First-principles data

orthorhombic Sn3SiGe4 (Pmm2) by rMS-RPBEl => density of states within about 0.2 eV of the Fermi level 0.056 states/eV per atom
orthorhombic Pd3Au (Cmmm) by r2SCAN => volume 16 Å³/atom
tetragonal CsCd4P2As (P4/mmm), lattice parameters set to CsMg4P2As values by LDA (VWN) => computed band gap 0.3 eV
BaCaBiBr (R-3m) by PET-MAD-S 1.6 (machine-learned potential) => volume 40 Å³/atom
NbAu2 (P6/mmm) by PET-OMAD-S (machine-learned potential) => volume 17 Å³/atom; vs experimental value: volume = 16.69 Å³/atom (diffraction)
BeZn2CdTe4 (P-42m) by PET-OMat-S (machine-learned potential) => volume 29 Å³/atom
Al2PSb (Pmc21) by HISS => computed band gap 1.7 eV
rhombohedral NaAgPbSnCl6 (R3) by HSE06 => volume 29 Å³/atom
cubic PtCoZnGa (F-43m) by PBEsol (remark: not the ground state; without LO-TO splitting) => highest zone-center phonon frequency 210 cm-1
TaW (Cmme) by PBEsol => transverse speed of sound in a polycrystal 2.349 km/s, elastic Debye temperature 307.5 K
orthorhombic Cd2Zn3Se5 (Imm2) by HSE06 => computed band gap 1.9 eV
NiAl5 (C2/m) by optB86b-vdW => volume 15 Å³/atom